* antifluorite Mg2Pb, on the r2SCAN structure: QSGW with the vertex calculated band gap 0.10 eV
* zinc-blende GaAs (F-43m), on the r2SCAN structure: CAM-B3LYP calculated band gap 3.49 eV [experiment: band gap = 1.43 eV (zincblende)]
* Tl6SeI4 (P4/mnc), on the r2SCAN+rVV10 structure: an optimally tuned hybrid with spin-orbit coupling calculated band gap 1.91 eV [experiment: band gap = 1.86 eV (tetragonal, direct)]
* SrCu2O2 (I4_1/amd), on the r2SCAN structure: r²SCANh calculated band gap 2.92 eV [experiment: band gap = 3.3 eV]
* Cs2Hg3I8 (Cm), on the r2SCAN+rVV10 structure: CAM-B3LYP calculated band gap 5.15 eV
* sulvanite-type Cu3NbS4, on the r2SCAN structure: DD-r²SCANH with spin-orbit coupling calculated band gap 2.87 eV
* ReCl3 (R-3m): revTPSS (remark: it relaxed far from the starting structure) calculated band gap 1.25 eV
* α-Co2SiO4: r²SCANh calculated band gap 2.98 eV
* CsYTe3O8 (R-3), on the r2SCAN structure: G₀W₀@PBE calculated band gap 5.10 eV
* Pb4(BO3)2(SO4) (P2_1/c), on the r2SCAN structure: B3LYP calculated band gap 4.66 eV [experiment: band gap = 4.03 eV (monoclinic)]
* Fe2BP3O12 (P6_3/m), on the r2SCAN+U structure: TASK calculated band gap 2.93 eV
* Ba4Ge3S9Cl2 (P63): HSE06 calculated band gap 3.84 eV [experiment: band gap = 2.91 eV (hexagonal)]